Simulation summary

Q: What does r²SCAN give for a two-dimensional (2D) nanosheet of WSe₂ (-1% in-plane biaxial strain)?
A: The electron affinity is 3.50 eV.

Task: estimate the GW (G0W0@PBEsol) result for HfZr₃O₈ (space group P-4m2) (+2.25% biaxial strain in (100), no Poisson relaxation).
Answer: computed smallest direct gap 5.709 eV

Task: estimate the PBEsol result for PdFe₂Co (space group P3m1).
Answer: density of states within about 0.2 eV of the Fermi level 1.076 states/eV per atom, mean Fermi velocity 2.408 10⁵ m/s, spin polarisation near the Fermi level -66.92 %, largest spin moment on one atom 2.715 μB, Drude plasma energy (mean over directions) 5.195 eV and Drude plasma energy (in the basal plane) 5.560 eV

Task: estimate the r²SCAN result for AgCuSe (space group Cmcm).
Answer: longest distance from Se to its first shell of neighbours 2.558 Å

Q: What does rev-vdW-DF2 give for a two-dimensional (2D) nanosheet of GeSb₂S₄?
A: The mean distance to the nearest neighbour is 2.659 Å, the height between the outermost atoms is 10.06 Å, the lattice constant a is 3.851 Å and the mean distance from the S site to its first shell of neighbours is 2.729 Å.

Q: What does PBEsol give for FePtNi₂ (space group Cmmm)?
A: The energy of formation is -0.08 eV per atom.

Q: What does vdW-DF give for TiVO4 (space group I-4m2)?
A: The volume is 11.6 Å³ per atom.

Q: What does PBE+U give for EuNi₄Si₂ (space group Pnma)?
A: The volume is 14.2 Å³ per atom.

Q: What does LDA give for wurtzite CdO (space group P63mc)?
A: The volume is 15.5 Å³ per atom.
In experiments on CdO (Fm-3m), the volume is 12.94 Å³/atom (diffraction).

Q: What does r²SCAN give for Na2MnFeO3 (space group P212121)?
A: The net moment is 0.14 μB per atom.

Q: What does PBE give for KLaHf₂O₆ (space group C2/m)?
A: The hole mass (harmonic mean over directions) is 2.172 m_e.

Q: What does PBE+D3(BJ) give for InOBr (space group Pmmn) (uniaxially strained by +4.5% along [010])?
A: The energy relative to the unstrained cell is 10.47 meV/atom and the uniaxial stress, positive in tension is 3.417 GPa.

Q: What does PBE give for Hf₃VCN₃ (space group Amm2)?
A: The density is 11.81 g/cm³, the mean distance to the nearest neighbour is 2.211 Å, the lattice constant a is 3.169 Å, the lattice constant b is 8.990 Å, the lattice constant c is 6.319 Å and the mean distance from the Hf site to its 6 nearest neighbours is 2.248 Å.

Q: What does SevenNet-0+D3(BJ) (machine-learned potential) give for AlB3N4 (space group Pmm2)?
A: The volume is 10.3 Å³ per atom.

Task: estimate the PBEsol result for Cs₄Au₆S₅ (space group P31m) (-1.5% [11-20] uniaxial strain, lateral dimensions fixed).
Answer: mean distance to the nearest neighbour 2.613 Å, shortest distance from Cs to its first shell of neighbours 3.447 Å and longest distance from Cs to its first shell of neighbours 4.407 Å

Task: estimate the PBE+D3 result for BaCuSnO₄ (space group I4mm) (remark: doubtful: it includes the strain energy of another functional's geometry).
Answer: energy of formation -1.43 eV per atom